PbTe (Cmcm)
functional: HSEsol
calculated lowest direct band-gap energy E_dir: 1.331 eV
observed: PbTe (rocksalt, Fm-3m): smallest direct gap = 0.32 eV (300 K)

GaInN4ScY (P2/m), +1.6% uniaxial strain along [100]
functional: LDA (VWN)
calculated lowest direct band-gap energy E_dir: 0.233 eV

Ba2O6SnTi (Fm-3m)
functional: vdW-DF-C09
calculated lowest direct band-gap energy E_dir: 2.718 eV

La2S2Te (I4/mmm)
functional: GGA-PBE
calculated lowest direct band-gap energy E_dir: 1.206 eV

CaO9Sr2Ti3 (Cmmm)
functional: DFT-LDA
calculated lowest direct band-gap energy E_dir: 2.216 eV

I2Zn, 2D form
functional: HSE06 hybrid DFT
calculated lowest direct band-gap energy E_dir: 3.981 eV

zinc-blende CdSe (F-43m), +1.5% biaxial strain in the (111) plane, other dimensions held
functional: GW (G0W0 from PBE)
calculated lowest direct band-gap energy E_dir: 1.139 eV
observed: unstrained CdSe (sphalerite, F-43m): band gap = 1.7 eV (300 K, direct)

HfO4Si (Cmmm)
functional: HSE06 hybrid DFT
calculated lowest direct band-gap energy E_dir: 3.441 eV

BaBi2Mg2 (P-3m1), +2.4% uniaxial strain along [0001], other dimensions held
functional: HSE06@PBE
calculated lowest direct band-gap energy E_dir: 1.188 eV

HfIn2MgO6 (P-3m1), +1.5% uniaxial strain along [11-20]
functional: optB88-vdW
calculated lowest direct band-gap energy E_dir: 1.557 eV

B1 HNa
functional: GGA-PBE
calculated lowest direct band-gap energy E_dir: 4.666 eV

AlInO3 (Imma), +2% biaxial strain in the (010) plane
functional: GW (G0W0 from PBEsol)
calculated lowest direct band-gap energy E_dir: 2.828 eV

h-BN (P6_3/mmc), -0.75% uniaxial strain along [0001]
functional: rev-vdW-DF2
calculated lowest direct band-gap energy E_dir: 3.485 eV
observed: BN (hexagonal (layered), P63/mmc): smallest direct gap = 6.42 eV (film, 300 K, photocurrent excitation spectroscopy)

GeSi2O6 (C2)
functional: HSE06@PBE
calculated lowest direct band-gap energy E_dir: 6.852 eV

antifluorite K2Te, at 1 GPa
functional: GGA-PBEsol
calculated lowest direct band-gap energy E_dir: 2.383 eV

GeO4Ti (P-4m2), on the lattice of HfGeO4
functional: HSEsol
calculated lowest direct band-gap energy E_dir: 2.582 eV

BaTiO3 (P4mm), on the lattice of PbTiO3
functional: GW (G0W0 from PBE)
calculated lowest direct band-gap energy E_dir: 4.460 eV
observed: unstrained BaTiO3 (tetragonal, P4mm): smallest direct gap = 3.13 eV (single crystal, 298 K, from k^2 extrapolation, optical absorption edge)

F3In (R-3c), started as R32
functional: LAK
calculated lowest direct band-gap energy E_dir: 5.284 eV
observed: band gap = 8.2 eV

O6Pb2SbSc (P4/mmm), -3% uniaxial strain along [110]
functional: GGA-PBE
calculated lowest direct band-gap energy E_dir: 2.101 eV

ordered Hf0.25Ti0.75O2 (Immm), +2.25% biaxial strain in the (001) plane
functional: HSE06 hybrid DFT
calculated lowest direct band-gap energy E_dir: 3.599 eV

HfO8Si2Zr (I-4m2), +1.6% biaxial strain in the (001) plane, other dimensions held
functional: PBE0@PBE
calculated lowest direct band-gap energy E_dir: 7.731 eV

ordered MoS1.5Se0.5 (P3m1)
functional: MS2
calculated lowest direct band-gap energy E_dir: 1.272 eV

HfSnO4 (Cmmm), +2.4% uniaxial strain along [100]
functional: HSE06@PBE
calculated lowest direct band-gap energy E_dir: 4.011 eV

C6GeSi5 (P3m1), at 6 GPa
functional: PBE+D3(BJ)
calculated lowest direct band-gap energy E_dir: 3.125 eV